First-principles data

1. Fe4PtAl5 (P4/mmm, #123): DFT-PBEsol volume 12 Å³/atom
2. CuGe2O5 (P-1): MACE-MPA-0+D3(BJ) (machine-learned potential) volume 11 Å³/atom
3. Mg2RhCuO6 (R3, #146): DFT-r2SCAN volume 10 Å³/atom
4. GaBr2 (C2/m, #12): rev-vdW-DF2 volume 32 Å³/atom
5. SrCaSn2O6 (P4/mmm, #123): DFT-r2SCAN volume 13 Å³/atom
6. O2BrF (Cc, #9), pressurized to 2 GPa: SevenNet-l3i5+D3(BJ) (machine-learned potential) volume 15 Å³/atom
7. La2YScO6 (P-6m2, #187), -3% strain applied along the [0001] axis: DFT-PBEsol volume 19 Å³/atom
8. K2CdCl4 (C2/m): DFT (LDA) volume 25 Å³/atom
9. YTaN2O (Pmc2_1, #26): MACE-MPA-0 (machine-learned potential) volume 13 Å³/atom
10. YbFeIn5 (P4/mmm): LAK (remark: not the ground state) volume 25 Å³/atom
11. Mo5Al2C3 (R-3m): DFT-PBEsol volume 13 Å³/atom
12. Ta6W5Mo (Immm, #71): MACE-MPA-0 (machine-learned potential) volume 17 Å³/atom
13. Sn5Ge10Pb (P3m1), -2% biaxial strain in the (0001) plane: DFT-r2SCAN volume 27 Å³/atom
14. Ca2YSe3 (P-3m1, #164): MACE-MPA-0 (machine-learned potential) volume 25 Å³/atom
15. VRuCu2 (P4/mmm, #123): DFT-PBEsol volume 12 Å³/atom
16. Al7PAs6 (R3m, #160), +2% isotropic strain within the (0001) plane: PET-MAD-S 1.6 (machine-learned potential) volume 23 Å³/atom
17. GeH3Cl (Cmc2_1, #36), pressurized to 2 GPa: HSE06+D3 volume 14 Å³/atom
18. Ni2Au2Sn3 (Amm2, #38): DFT (LDA) volume 18 Å³/atom
19. AuSn4InSb4 (P2), at 1.5 GPa: DFT-r2SCAN (remark: doubtful: this method may have relaxed the cell to another structure than the given one) volume 27 Å³/atom
20. In4AlN5 (Cm, #8): PET-OMat-S+D3(BJ) (machine-learned potential) volume 15 Å³/atom
21. chalcopyrite CuInS2 (I-42d, #122): PET-OMAD-S (machine-learned potential) volume 21 Å³/atom; vs experimental value: volume 21.04 Å³/atom (diffraction)
22. Pd7Cd (Fm-3m): DFT-r2SCAN volume 15 Å³/atom
23. ZrTiPd2Cu2Al2 (P-4m2, #115), +2.25% strain applied along the [001] axis: r²SCAN-L volume 15 Å³/atom
24. CuCrO4 (Cmcm), -0.8% uniaxial strain along [100]: DFT-PBEsol (remark: doubtful: this method may have relaxed the cell to another structure than the given one) volume 12 Å³/atom
25. TaSe2 (R3m, #160), pressurized to 6 GPa: rVV10 volume 21 Å³/atom; vs experimental value: TaSe2 (P63/mmc) at ambient pressure: volume 21.67 Å³/atom (diffraction)
26. IrRh6In (P4/mmm, #123), -1.5% strain applied along the [001] axis: DFT-r2SCAN volume 14 Å³/atom
27. Hg2Zn3Te5 (I-4m2, #119), +1.5% isotropic strain within the (001) plane: rev-vdW-DF2 volume 32 Å³/atom
28. K2O (R-3m, #166): MACE-MPA-0+D3(BJ) (machine-learned potential) volume 22 Å³/atom; vs experimental value: K2O (Fm-3m): volume 22.22 Å³/atom (diffraction)
29. TaNb3P8 (P1), +1.2% biaxial strain in the (001) plane: GAM (remark: doubtful: it relaxed to a cell whose proportions differ from the given one's by over 8%) volume 15 Å³/atom
30. Np4O4IBr3 (I4mm): rev-vdW-DF2 volume 21 Å³/atom
31. Ir3Ru2 (I4/mmm): DFT-PBEsol volume 14 Å³/atom
32. LuV2O6 (C2/m, #12): DFT-PBEsol volume 14 Å³/atom